First-principles data

PtPd<sub>2</sub>Bi<sub>3</sub> in R-3c, #167
functional: DFT (PBEsol)
lattice constant a: 7.447 Å
lattice constant c: 16.70 Å
density: 12.86 g/cm³
mean distance to the nearest neighbour: 2.809 Å
shortest distance between two atoms: 2.776 Å

lonsdaleite (C) in P6<sub>3</sub>/mmc, #194, neutral interstitial F atom, 72-atom simulation cell
functional: DFT (PBEsol)
remark: doubtful: the moment doesn't fit the electron count, so bands are partly filled on this k-mesh
calculated widest gap near the Fermi level: 2.818 eV
calculated gap between filled and empty levels: 0.000 eV
experiment: undoped C (diamond, Fd-3m): band gap 5.45 eV (298 K)

CaHgGeSb<sub>2</sub> in P-6m2, #187
functional: optB88-vdW
remark: doubtful: it relaxed to a cell whose proportions differ from the given one's by over 8%
density of states within about 0.4 eV of the Fermi level: 0.481 states/eV per atom

Janus SnSSe in P3m1, #156, isolated sheet, 2L
functional: PBEsol+D3(BJ)
remark: doubtful
electron affinity: 4.98 eV

TlGaSeTe, As replacing Te in a sheet, with 11.1% arsenic
functional: PBE+D3(BJ)
remark: doubtful
work function: 4.70 eV

orthorhombic tridymite (SiO<sub>2</sub>) in C222<sub>1</sub>, #20, neutral interstitial Cu atom, 36-atom simulation cell
functional: DFT (PBEsol)
largest shift of a host atom: 0.958 Å

SnCSi6 in R3m, (11-20) surface, 7.5 Å film
functional: r²SCAN+rVV10
remark: doubtful: it includes the strain energy of another functional's geometry
surface energy: 1.16 J/m²

TiTaNb<sub>2</sub>C<sub>4</sub> in P4mm, #99, (110) surface, 8.8-Å-thick slab
functional: DFT (r2SCAN)
mean distance to the nearest neighbour: 2.116 Å
distance between the film's outermost nuclei: 6.759 Å
shortest distance between two atoms: 2.034 Å

MgAg<sub>2</sub>La, film with its surfaces parallel to the (110) planes, ca. 10 Å thick, in the ordered crystal's own setting, outermost La sites occupied by Ca
functional: RPBE
density of states within about 0.2 eV of the Fermi level: 0.620 states/eV per atom

t-HfO<sub>2</sub>, (100) surface, 8.9-Å-thick slab
functional: HSE06@PBE
calculated smallest direct gap: 4.953 eV
experiment: bulk HfO2 (phase not stated): smallest direct gap 5.9 eV

Pb₃SSeTe in I4mm
functional: DFT (PBE)
remark: doubtful: it includes the strain energy of another functional's geometry
formation energy: -0.46 eV per atom

t-Te
functional: MACE-MPA-0 (machine-learned potential)
remark: doubtful: it relaxed to a cell whose proportions differ from the given one's by over 8%
volume: 32.6 Å³ per atom
experiment: volume 34.00 Å³/atom (diffraction)

BN in Fmm2, sheet, 5 layers
functional: DFT-LDA
remark: doubtful
mean electron effective mass: 0.53 electron masses

GeScSbSe4 in R3m, sheet, 2 layers
functional: PBE+D3(BJ)
remark: doubtful: the gap is so narrow that the bands may be crossed or inverted
calculated band gap: 0.06 eV

PtNiZn<sub>2</sub>, film with its surfaces parallel to the (110) planes, film thickness ca. 9 Å, Miller indices {101} referred to the underlying tetragonal lattice
functional: RPBE
density of states within about 0.2 eV of the Fermi level: 0.406 states/eV per atom

CaCuP in P6<sub>3</sub>/mmc, #194, Pd replacing Cu, substitution level 1/8
functional: DFT (PBEsol)
remark: doubtful: the average over energy may be far from the value at the Fermi level itself, and can even change the other way
density of states within about 0.4 eV of the Fermi level: 0.137 states/eV per atom

ordered Sn<sub>0.5</sub>Si<sub>0.5</sub>O<sub>2</sub> in Cmmm, #65, Sb replacing Sn, substitution level 1/4
functional: vdW-DF-cx
remark: doubtful: it includes the strain energy of another functional's geometry
substitution energy: 2.21 eV

Al<sub>3</sub>P<sub>2</sub>As, film with its surfaces parallel to the (100) planes, roughly 8 Å in thickness, corresponding to a {110} face of the cubic parent
functional: DFT (PBEsol)
lattice constant a: 5.540 Å
lattice constant b: 11.76 Å
mean distance to the nearest neighbour: 2.354 Å
height between the outermost atoms: 6.477 Å

InGaAl₃B₃N₈ in Pm, monoclinic
functional: rev-vdW-DF2
volume: 9.4 Å³ per atom

SnGeBi<sub>4</sub>Te<sub>8</sub> in C2/m, #12, isolated sheet, 2L
functional: rev-vdW-DF2
mean distance to the nearest neighbour: 3.062 Å
height between the outermost atoms: 25.13 Å
mean spacing of the layers: 13.94 Å

ZrV2 in I41/amd, under -1.2% of biaxial strain in the (001) plane
functional: DFT (PBEsol)
lattice constant a: 5.068 Å
lattice constant c: 7.409 Å

hexagonal LiO in P6<sub>3</sub>/mmc, #194, F replacing O, substitution level 1/16
functional: DFT (PBE)
remark: doubtful
substitution energy: -1.87 eV

HfSnS4 in P3m1, neutral S vacancy (site 3 of 4), 24-atom cell, from the pure elements
functional: rev-vdW-DF2
formation energy: 4.26 eV

NaH in Fm-3m
functional: DFT (PBEsol)
shear modulus (Hill average): 20.41 GPa
Young's modulus (Hill average): 47.76 GPa
elastic constant C11: 47.55 GPa
elastic constant C12: 12.40 GPa
elastic constant C44: 22.56 GPa
Poisson's ratio (Hill average): 0.170